First-principles data

Within r2SCAN, chalcopyrite CuGaTe2 in I-42d is found to have an elastic constant C33 of 78.8 GPa, an elastic constant C44 of 37.6 GPa and an elastic constant C66 of 38.0 GPa.
Within PBEsol, HgIn2Te4 in I-42m is found to have an elastic constant C33 of 38.3 GPa, an elastic constant C44 of 18.4 GPa and an elastic constant C66 of 24.7 GPa. Experimentally, it has a C33 of 44.7 GPa (defect stannite, single crystal, ultrasonic pulse superposition), a C44 of 21.4 GPa (defect stannite, single crystal, 77 K or room temperature, ultrasonic pulse superposition) and a C66 of 24.1 GPa (defect stannite, single crystal, 77 K, ultrasonic).
chalcopyrite CuGaS$_{2}$ was studied in HSE06, where its elastic constant C33 equals 113 GPa, its elastic constant C44 equals 51.8 GPa and its elastic constant C66 equals 51.7 GPa.
HoVO$_{4}$ in I4$_{1}$/amd, #141 was studied in rev-vdW-DF2, where its elastic constant C33 equals 314 GPa, its elastic constant C44 equals 47.0 GPa and its elastic constant C66 equals 18.4 GPa. Experimentally, it has a C33 of 310.5 GPa, a C44 of 48.5 GPa and a C66 of 16.1 GPa.
Mg2Si in Fm-3m was studied in r2SCAN0, where its elastic constant C33 equals 134 GPa, its elastic constant C44 equals 52.3 GPa and its elastic constant C66 equals 52.3 GPa. Experiment gives it a C44 of 46.4 GPa (single crystal, 298 K, adiabatic).
Within revPBE+D3, wurtzite GaN in P63mc is found to have an elastic constant C33 of 368 GPa, an elastic constant C44 of 88.3 GPa and an elastic constant C66 of 104 GPa. In experiments on GaN (P63mc), the C33 is 400 GPa (298 K), the C44 is 105 GPa (298 K) and the C66 is 123 GPa (give or take 10).
Within PBE, gahnite (ZnAl$_{2}$O$_{4}$) is found to have an elastic constant C33 of 273 GPa, an elastic constant C44 of 136 GPa and an elastic constant C66 of 136 GPa. Experiment gives it a C44 of 139 GPa (spinel, single crystal, 298 K, Brillouin scattering).
fluorite CdF$_{2}$ in Fm-3m, #225 was studied in vdW-DF2, where its elastic constant C33 equals 157 GPa, its elastic constant C44 equals 17.0 GPa and its elastic constant C66 equals 17.0 GPa. As measured, it has a C44 of 21.75 GPa.
Within vdW-DF-cx, skutterudite CoAs$_{3}$ is found to have an elastic constant C33 of 266 GPa, an elastic constant C44 of 81.5 GPa and an elastic constant C66 of 81.5 GPa.
zinc blende AlP in F-43m, #216 was studied in revTPSS, where its elastic constant C33 equals 129 GPa, its elastic constant C44 equals 61.8 GPa and its elastic constant C66 equals 61.8 GPa.
Within BEEF-vdW, spinel FeV$_{2}$O$_{4}$ is found to have an elastic constant C33 of 204 GPa, an elastic constant C44 of 46.9 GPa and an elastic constant C66 of 46.9 GPa.
Within BLYP, monoclinic CuMnO$_{2}$ is found to have an elastic constant C33 of 299 GPa, an elastic constant C44 of 32.5 GPa and an elastic constant C66 of 35.1 GPa.
Within HSEsol, layered CoLiO2 in #166 is found to have an elastic constant C33 of 257 GPa, an elastic constant C44 of 69.4 GPa and an elastic constant C66 of 162 GPa.
titanite-type CaSi2O5 in C2/c was studied in vdW-DF3-opt2, where its elastic constant C33 equals 357 GPa, its elastic constant C44 equals 21.4 GPa and its elastic constant C66 equals 88.4 GPa.
Within optB86b-vdW, bcc Ta is found to have an elastic constant C33 of 277 GPa, an elastic constant C44 of 72.6 GPa and an elastic constant C66 of 72.6 GPa. In the lab, Ta (Im-3m) shows a C44 of 81.8 GPa (single crystal, 298 K).
filled skutterudite LaRu$_{4}$P$_{12}$ was studied in revPBE, where its elastic constant C33 equals 282 GPa, its elastic constant C44 equals 101 GPa and its elastic constant C66 equals 101 GPa.
Within AM05, BaZnF$_{4}$ in Cmc2$_{1}$, #36 is found to have an elastic constant C33 of 77.4 GPa, an elastic constant C44 of 16.2 GPa and an elastic constant C66 of 26.7 GPa.
chalcopyrite CuInTe$_{2}$ was studied in r2SCANh, where its elastic constant C33 equals 68.1 GPa, its elastic constant C44 equals 30.7 GPa and its elastic constant C66 equals 31.0 GPa.
mullite-type BiMn$_{2}$O$_{5}$ was studied in MS2, where its elastic constant C33 equals 293 GPa, its elastic constant C44 equals 83.9 GPa and its elastic constant C66 equals 71.5 GPa.
wulfenite (PbMoO4) in I41/a was studied in SCAN, where its elastic constant C33 equals 98.9 GPa, its elastic constant C44 equals 27.2 GPa and its elastic constant C66 equals 41.4 GPa. When PbMoO4 (I41/a) is measured, the C33 is 95 GPa (wulfenite, single crystal, 298 K), the C44 is 26.7 GPa (experiment of Coquin 1971) and the C66 is 34.8 GPa (single crystal).
Within rVV10, CaWO4 in I41/a is found to have an elastic constant C33 of 132 GPa, an elastic constant C44 of 33.3 GPa and an elastic constant C66 of 40.8 GPa. When it is measured, the C33 is 125 GPa (scheelite, single crystal, 298 K), the C44 is 34 GPa (single crystal, 293 K) and the C66 is 44.9 GPa (single crystal, 293 K).
SmScO$_{3}$ in Pnma, #62 was studied in PBE0, where its elastic constant C33 equals 304 GPa, its elastic constant C44 equals 89.5 GPa and its elastic constant C66 equals 110 GPa.
neighborite (NaMgF$_{3}$) was studied in PBE, where its elastic constant C33 equals 116 GPa, its elastic constant C44 equals 38.1 GPa and its elastic constant C66 equals 41.6 GPa.
Within PBE0, MAX-phase V$_{2}$GeC is found to have an elastic constant C33 of 367 GPa, an elastic constant C44 of 193 GPa and an elastic constant C66 of 88.3 GPa.
Within HSE06+D3, B1 TaC is found to have an elastic constant C33 of 878 GPa, an elastic constant C44 of 210 GPa and an elastic constant C66 of 210 GPa. Measurements on it find a C44 of 190 GPa (B1, single crystal, neutron data).
Within rVV10, CsMnBr$_{3}$ in P6$_{3}$/mmc, #194 is found to have an elastic constant C33 of 42.1 GPa, an elastic constant C44 of 4.5 GPa and an elastic constant C66 of 10.7 GPa. When it is measured, the C33 is 39.3 GPa (single crystal, 298 K, ultrasonic phase comparison) and the C44 is 2.9 GPa (single crystal, 298 K, ultrasonic phase comparison).
BiCuOSe in P4/nmm, #129 was studied in r2SCAN+rVV10, where its elastic constant C33 equals 110 GPa, its elastic constant C44 equals 31.8 GPa and its elastic constant C66 equals 47.0 GPa.
C15 CaAl$_{2}$ in Fd-3m, #227 was studied in r2SCAN0, where its elastic constant C33 equals 127 GPa, its elastic constant C44 equals 41.1 GPa and its elastic constant C66 equals 41.1 GPa.
Within PBE, half-Heusler HfCoSb is found to have an elastic constant C33 of 272 GPa, an elastic constant C44 of 73.1 GPa and an elastic constant C66 of 73.1 GPa.
spinel ZnCr2S4 in Fd-3m was studied in vdW-DF-cx, where its elastic constant C33 equals 137 GPa, its elastic constant C44 equals 44.1 GPa and its elastic constant C66 equals 44.1 GPa.
Within rVV10, YB$_{6}$ in Pm-3m, #221 is found to have an elastic constant C33 of 453 GPa, an elastic constant C44 of 34.3 GPa and an elastic constant C66 of 34.3 GPa.
beta-LiGaO$_{2}$ was studied in r2SCAN+D3, where its elastic constant C33 equals 166 GPa, its elastic constant C44 equals 53.2 GPa and its elastic constant C66 equals 53.5 GPa.